## Ag2Cr in Cmcm
SOGGA results
remark: not the ground state
magnetic moment: 1.39 μB/atom

## InFe6Ta in P4/mmm
LAK results
N(E) within ~0.2 eV of E_F: 0.655 states/eV per atom
spin polarization near the Fermi level: -14.37 %
largest on-site spin moment: 2.749 μ_B

## InTaO4 in Cmcm, -2.4% biaxial strain in the (001) plane
TPSS results
theoretical E_gap: 3.01 eV

## Co in Fm-3m, -1% uniaxial strain along [001]
WC results
N(E) within ~0.2 eV of E_F: 1.135 states/eV per atom
avg. Fermi velocity v_F: 3.764 10⁵ m/s
spin polarization near the Fermi level: -73.59 %
largest on-site spin moment: 1.686 μ_B
observed: Co (cubic close-packed (fcc), nanocrystalline, Fm-3m): ordered moment = 1.8 μB (film, 21.6 nm, for Co, 300 K, SQUID magnetometry)